First-principles data

According to r2SCAN+D3(BJ)-ATM, C3H9ClSi in P21/m (at 8 GPa) has a V/N of 8 Å^3/atom. In experiments on C3H9ClSi (P21/m) at ambient pressure, the volume is 11.72 Å³/atom (157 K, diffraction).

According to r2SCAN, rhombohedral Al₆C₃N₂ in R3̄m, No. 166 (at 12 GPa) has a V/N of 11 Å^3/atom. As measured, Al6C3N2 (R-3m) at ambient pressure has a volume of 11.08 Å³/atom (diffraction).

According to rev-vdW-DF2, tetragonal CuH₄WNTe₄ in I4̄, No. 82 has a V/N of 21 Å^3/atom.

According to PET-OMAD-S (machine-learned potential), hexagonal Cu₆In₂BiSb in P6̄m2, No. 187 has a V/N of 18 Å^3/atom.